{"compound": "Al5Ga3", "space_group": "C2/m", "method": "DFT (PBE)", "remark": "doubtful: it includes the strain energy of another functional's geometry", "E_form [eV per atom]": 0.0}
{"compound": "ScGe2SbTe5", "space_group": "P3m1", "system": "+1% biaxial strain in the (10-10) plane", "method": "DFT-LDA", "remark": "doubtful: the k-points may have missed a band edge, or a crossing of bands", "electron effective mass m* [mₑ]": 0.16}
{"compound": "WMo3SeTe7", "space_group": "P3m1", "system": "+1.5% biaxial strain in the (0001) plane", "method": "r²SCAN+rVV10", "strain component in the direction normal to (0001) [%]": -0.760}
{"compound": "Zn7S5Se2", "space_group": "R3m", "method": "PET-OMat-S+D3(BJ) (machine-learned potential)", "second-order elastic constant C44 [GPa]": 27.02}
{"compound": "3R-CuInO2", "method": "DFT (PBE)", "lowest zone-center optical phonon frequency (negative if imaginary) [1/cm]": 117.1}
{"compound": "Zn4ZrP2As2", "space_group": "P4/mmm", "method": "DFT (PBEsol)", "V/N [Å³/atom]": 19}
{"compound": "In5P3Sb2", "space_group": "I-4m2", "method": "r2SCAN meta-GGA", "V/N [Å³/atom]": 29}
{"compound": "CuPt-ordered InAlP2", "space_group": "R3m", "method": "GLLB-SC", "electron effective mass m* [mₑ]": 0.34}
{"compound": "LiInAuSn", "space_group": "F-43m", "method": "r²SCAN+SOC", "V/N [Å³/atom]": 20}
{"compound": "NbCo2", "space_group": "Fd-3m", "method": "LAK", "DOS within ~0.2 eV of EF [states/eV per atom]": 1.376}
{"compound": "MgTe", "space_group": "P6_3mc", "system": "at 1.5 GPa", "method": "DFT (PBE)", "ΔV/V [%]": -3.954}
{"compound": "Fe2PtNi", "space_group": "I4/mmm", "method": "DFT (PBEsol)", "V/N [Å³/atom]": 12}
{"compound": "MgMnTe2", "space_group": "Cm", "system": "+2.25% uniaxial strain along [001]", "method": "SevenNet-l3i5 (machine-learned potential)", "V/N [Å³/atom]": 34}
{"compound": "Al2SeS", "space_group": "P3m1", "system": "+1.6% biaxial strain in the (0001) plane", "method": "PET-MAD-S 1.6+D3(BJ) (machine-learned potential)", "lowest zone-center optical phonon frequency (negative if imaginary) [1/cm]": 26.03}
{"compound": "PbBr2", "space_group": "Pnma", "system": "+2% uniaxial strain along [100], other dimensions held", "method": "r²SCAN+rVV10", "computed minimum vertical band gap [eV]": 2.954}
{"compound": "Lu4RuCo6Ge6", "space_group": "Im-3m", "method": "DFT (PBE)", "cell length a [Å]": 8.040}
{"compound": "Nb2AsP", "space_group": "Pc", "system": "-1.5% uniaxial strain along [100]", "method": "r2SCAN meta-GGA", "cell length a [Å]": 4.736, "lattice parameter b [Å]": 4.808, "length of lattice vector c [Å]": 6.298, "volumetric mass density [g/cm3]": 7.290, "average nearest-neighbor distance [Å]": 2.547, "smallest first-neighbour distance of arsenic [Å]": 2.554}
{"compound": "κ-Fe3AlC", "space_group": "Pm-3m", "method": "DFT (PBEsol)", "remark": "doubtful", "V/N [Å³/atom]": 10}
{"compound": "beta-Si3N4", "space_group": "P63/m", "system": "-1% biaxial strain in the (10-10) plane", "method": "DFT (PBE)", "V/N [Å³/atom]": 11, "lab value": "unstrained Si3N4 (P63/m): volume 10.40 Å³/atom (295 K, diffraction)"}
{"compound": "C15 ZrCo2", "space_group": "Fd-3m", "system": "on the lattice of ZrCr2", "method": "DFT (PBEsol)", "average nearest-neighbor distance [Å]": 2.637, "Co-site bond length averaged over the 6 nearest neighbours [Å]": 2.493}
{"compound": "Ag3CuNi2Sn2", "space_group": "P-4m2", "system": "+0.8% uniaxial strain along [100]", "method": "DFT (PBE)", "V/N [Å³/atom]": 16}
{"compound": "CoNiGe", "space_group": "P3m1", "system": "on the lattice of PdNiGe", "method": "BLYP", "DOS within ~0.2 eV of EF [states/eV per atom]": 0.962, "spin polarization around the Fermi energy [%]": -39.57, "largest atomic spin magnetic moment [Bohr magnetons]": 1.250}
{"compound": "Ge2SbAuTe5", "space_group": "P3m1", "system": "+1% biaxial strain in the (0001) plane", "method": "DFT (PBE)", "DOS within ~0.2 eV of EF [states/eV per atom]": 0.665, "ΔE vs. the undeformed cell [meV/atom]": 0.895, "average in-plane normal stress (+ tensile, − compressive) [GPa]": 0.479}
{"compound": "Co2NiCu", "space_group": "I4/mmm", "method": "PET-OMat-S (machine-learned potential)", "V/N [Å³/atom]": 11}